Computed values

## Zr3W3Ge2Si in P-62m
MACE-MPA-0 (machine-learned potential) results
heat of formation: -0.53 eV per atom

## LaInGaSn in Pmmm
DFT (r2SCAN) results
computed E_g: 0.00 eV

## CdZn3S4 in Amm2, +1.6% biaxial strain in the (001) plane, other dimensions held
DFT (r2SCAN) results
lowest Γ-point phonon frequency excluding acoustic modes (imaginary reported as negative): 54.95 cm-1
average ε_∞: 5.481
polarization-averaged long-wavelength refractive index: 2.341

## Ga3Al2N4P in Cm, -2% (010) biaxial strain
DFT (r2SCAN) results
computed E_g^dir: 1.400 eV

## chalcopyrite CuInS2, ε_biax = +3% in the (001) plane, all other strains zero
hybrid DFT (HSE06) results
remark: without LO-TO splitting
highest phonon wavenumber at q = 0 (without LO–TO splitting): 308 cm-1
measured: unstrained CuInS2 (I-42d): highest zone-centre phonon = 328 cm⁻¹ (infrared spectroscopy)

## Y3NbO7 in Cmcm
hybrid DFT (HSE06) results
computed E_g: 4.46 eV

## Rb3Li2I5 in Immm
r2SCAN+D3(BJ) results
remark: doubtful: it includes the strain energy of another functional's geometry
heat of formation: -1.77 eV per atom

## Na2MgZnAs2 in P-4m2
MS2 results
m_h* (harmonic average over directions): 0.223 m0